First-principles data

| crystal | space group | system | functional | remark | calculated band gap E_g [eV] | experimental value |
|---|---|---|---|---|---|---|
| HfVO4 | C2/m | under biaxial strain of +2.4% in the (001) plane | HSE06 | - | 3.17 | - |
| NpAl3 | Pm-3m | - | LDA | not the ground state | 0.00 | - |
| Y2Pb | P4/nmm | on the lattice of Y2Sb | r²SCAN | - | 0.00 | - |
| Co4Pt5In | P4/mmm | - | r²SCAN | - | 0.00 | - |
| CH7P7O4 | Pc | - | HSE06+D3 | - | 1.94 | - |
| BaCaNH | P6_3mc | - | PBEsol | - | 1.76 | - |
| C2H6Zn | P21/c | - | CAM-B3LYP | - | 8.45 | - |
| C4H16Cl4FeN2 | P2_1/c | 1 GPa | HISS | - | 5.14 | - |
| BiAsTe3 | R3m | - | r2SCAN+D4 | - | 0.54 | - |
| CrAs2 | Cmc2_1 | - | PBEsol+SOC | - | 0.00 | - |
| Na2MnSnSe4 | I-4 | +1.2% strain applied along the [001] axis | PBEsol+DMFT | - | 1.58 | - |
| LaY2RhPd2Al3 | Amm2 | +3% [001] uniaxial strain, lateral dimensions fixed | WC | - | 0.00 | - |
| Fe4Pt4Ni | I4/mmm | - | HSE12s | - | 0.00 | - |
| Pt7In | Fm-3m | - | PBEsol | - | 0.00 | - |
| PuRh2Si2 | I4/mmm | under biaxial strain of +2% in the (100) plane | HSE06 | not the ground state | 0.00 | - |
| tetradymite-type Bi2Te2Se | R-3m | +4.5% strain applied along the [11-20] axis | TM | doubtful: the gap is so narrow that the bands may be crossed or inverted | 0.12 | unstrained Bi2Te2Se (kawazulite, rhombohedral tetradymite-type, R-3m): band gap = 0.3 eV (single crystal, 295 K, infrared reflectance with Kramers-Kronig analysis) |